Simulation summary

1. ZrSn3S6Te2 (space group Cm), +3.6% biaxial strain in the (001) plane: DFT-PBE volume 29.1 Å³ per atom
2. WSnSe4 (space group Pmn21), at 4 GPa: rev-vdW-DF2 volume 22.4 Å³ per atom
3. MgSnN₂ (space group P3m1, #156), P = 12 GPa: PET-OMAD-S (machine-learned potential) volume 12.9 Å³ per atom
4. Ga₄TeSe₂S (space group P3m1, #156), P3m1 site ordering, fraction of unlike pairs = 12%: PBE+D3(BJ) volume 25.1 Å³ per atom
5. KLaTi₂O₆ (space group Amm2, #38): DFT-PBEsol volume 11.8 Å³ per atom
6. HgMn₅Se₂Te₄ (space group P3m1, #156): DFT-PBEsol volume 29.2 Å³ per atom
7. cubic CsO₄Cl (space group F4̄3m, #216), ε_[110] = -1%, uniaxial: MACE-MPA-0+D3(BJ) (machine-learned potential) volume 21.0 Å³ per atom [experiment: unstrained CsO4Cl (F-43m): volume = 21.01 Å³/atom (diffraction)]
8. LaFeSi (space group I4₁md, #109): DFT-PBE volume 20.8 Å³ per atom